DFT results

In$_\text{Mg}$ in MgC$_{2}$ (space group P4$_{2}$/mnm, tetragonal) (1 in 16) was studied in HSE06 (remark: doubtful: the cell's symmetry or starting geometry may have kept it from a lower structure), where its calculated widest gap near the Fermi level equals 3.525 eV and its calculated gap between filled and empty levels equals 0.000 eV.
Within r2SCAN0, Se$_\text{S}$ (next to 1 Ag, 1 Sc and 2 Sn) in ScAgSnS$_{4}$ (space group Imma, orthorhombic) (1 in 16) is found to have a calculated widest gap near the Fermi level of 1.746 eV and a calculated gap between filled and empty levels of 1.746 eV.
Au substituting for Mg in MgZnSi2P4 (space group I-4) (1 in 5) was studied in PBEsol, where its calculated widest gap near the Fermi level equals 0.806 eV and its calculated gap between filled and empty levels equals 0.000 eV.
In the lab, undoped AgGaTe2 (chalcopyrite, I-42d) shows a band gap of 1.32 eV (300 K). Within mBJ, Au$_\text{Ag}$ in AgGaTe$_{2}$ (space group I$\bar{4}$2d, tetragonal) (1 in 8) is found to have a calculated widest gap near the Fermi level of 1.009 eV and a calculated gap between filled and empty levels of 1.009 eV.
Experimentally, Ge0.2Si0.8 (alloy, amorphous) has an optical gap of 1.62 eV (film, hydrogenated (a-Si1-xGex:H), glow discharge). ordered Ge$_{0.2}$Si$_{0.8}$ (space group I4$_{1}$/amd, tetragonal) was studied in HSE06, where its calculated widest gap near the Fermi level equals 1.039 eV and its calculated gap between filled and empty levels equals 1.039 eV.
Neutral V$_\text{Cd}$ (site 6 of 6) in ordered Cd$_{0.75}$Hg$_{0.25}$S (space group P1, triclinic) (32-atom cell) was studied in LDA, where its calculated widest gap near the Fermi level equals 0.803 eV and its calculated gap between filled and empty levels equals 0.000 eV.
Neutral V$_\text{Ag}$ in AgHS (space group C2/m, monoclinic) (24-atom cell) was studied in HSE06, where its calculated widest gap near the Fermi level equals 1.826 eV and its calculated gap between filled and empty levels equals 0.000 eV.
Zr$_\text{Ta}$ (site 2 of 2) in Ta$_{3}$N$_{5}$ (space group Cmcm, orthorhombic) (1 in 18) was studied in r2SCAN+rVV10, where its calculated widest gap near the Fermi level equals 1.654 eV and its calculated gap between filled and empty levels equals 0.000 eV.
Rb2Zn3O4 (space group C2/c) was studied in DD-PBE0, where its calculated widest gap near the Fermi level equals 4.122 eV and its calculated gap between filled and empty levels equals 4.122 eV.
Pb$_\text{Sc}$ in Sc$_{6}$TeO$_{12}$ (space group R$\bar{3}$, rhombohedral) (1 in 12) was studied in DD-r2SCANH, where its calculated widest gap near the Fermi level equals 2.174 eV, its calculated gap between filled and empty levels equals 1.809 eV, its net spin moment of the cell equals 1 μB and its largest spin moment on one atom equals 0.331 μB.
Within SCAN0, Te$_\text{S}$ (site 4 of 4) in AgS$_{2}$ (space group Cc, monoclinic) (1 in 24) is found to have a calculated widest gap near the Fermi level of 2.802 eV and a calculated gap between filled and empty levels of 2.802 eV.
In the lab, PbSe0.5Te0.5 (alloy, Fm-3m) shows a band gap of 0.3 eV (300 K, optical gap). Pb2SeTe (space group Pm) was studied in HSE06, where its calculated widest gap near the Fermi level equals 0.896 eV and its calculated gap between filled and empty levels equals 0.896 eV.